triclinic C14H16Cl2N2O6 in #2, P = 1 GPa | GW (G₀W₀@r2SCAN) | calculated minimum direct energy gap: 4.021 eV
cubic K2SrPbI6 in #225 | DFT-r2SCAN | calculated minimum direct energy gap: 3.611 eV
orthorhombic C5H6IN3O2 in #19 | rVV10 | calculated minimum direct energy gap: 1.271 eV; vs measured: optical gap 2.53 eV (UV-Vis transmission cutoff)
rhombohedral ZnH12TeO9 in #146, P = 3 GPa | DFT-HSE06 | calculated minimum direct energy gap: 5.916 eV
monoclinic Pb2ZrSnO6 in #6, (001)-plane biaxial strain: -0.75% | DFT-r2SCAN | calculated minimum direct energy gap: 3.234 eV
In6WO12 in R-3, +1.5% biaxial strain in the (11-20) plane, other dimensions held | DFT-HSE06 | calculated minimum direct energy gap: 3.581 eV | average in-plane stress (tensile positive): 5.644 GPa
tetragonal FeGaAl in #107, P = 4 GPa | DFT-HSE06 | calculated minimum direct energy gap: 1.527 eV
orthorhombic Ba2Sc2O5 in #55 | DFT-HSE06 | calculated minimum direct energy gap: 4.368 eV | median of the energy distribution of optical transitions: 10.12 eV
Ba2BiTaO6 in C2/m, +0.75% uniaxial strain along [001] | DFT-PBEsol | calculated minimum direct energy gap: 2.361 eV; vs measured: Ba2BiTaO6 (R-3): band gap 3.2 eV (film, 40 nm, optical absorption)
orthorhombic YInPt2O7 in #74 | v2-sregTM | calculated minimum direct energy gap: 2.225 eV
RbKNaBi in P63mc | HSEsol | calculated minimum direct energy gap: 0.334 eV | median of the energy distribution of optical transitions: 2.628 eV
trigonal Pt4Ag2Se3S3 in #156 | HSE03 | calculated minimum direct energy gap: 0.924 eV
monoclinic CH3Cl in #14 | SOGGA11 | calculated minimum direct energy gap: 5.877 eV
rhombohedral BaSrScBiO6 in #146 | QSGW | calculated minimum direct energy gap: 5.150 eV
cubic NiHgC6N6 in #225, constrained to the NiZnC6N6 lattice | DFT-HSE06 | calculated minimum direct energy gap: 4.431 eV
rhombohedral CsRhS2 in #160 | DFT-HSE06 | calculated minimum direct energy gap: 2.409 eV | reciprocal of the direction-averaged inverse hole effective mass: 1.140 m₀ | Hill-averaged shear modulus G_H: 38.46 GPa | Young's modulus (Voigt–Reuss–Hill average): 97.42 GPa | C11: 141.9 GPa | C12: 47.30 GPa
trigonal Zr2PtS2Se4 in #156 | HSE06+D3(BJ) | calculated minimum direct energy gap: 1.290 eV
monoclinic B6As5Sb in #8 | DFT-r2SCAN | calculated minimum direct energy gap: 1.269 eV
monoclinic Cs2K2Zn4Sb3P in #8, uniaxial [001] strain of +2.4% | HSE12 | calculated minimum direct energy gap: 0.900 eV
CdMg4SeTe4 in Imm2 | DFT-PBEsol | calculated minimum direct energy gap: 1.719 eV
In3Al3P2Sb3As in P1, on the lattice of In3Ga3P2Sb3As | DFT-PBEsol | calculated minimum direct energy gap: 0.430 eV
tetragonal NaYO2 in #141 | QSGW | calculated minimum direct energy gap: 7.737 eV
rhombohedral S in R-3 | DD-r2SCANH | calculated minimum direct energy gap: 4.212 eV
orthorhombic Cs2AuBi in #63 | DD-r2SCANH | calculated minimum direct energy gap: 1.632 eV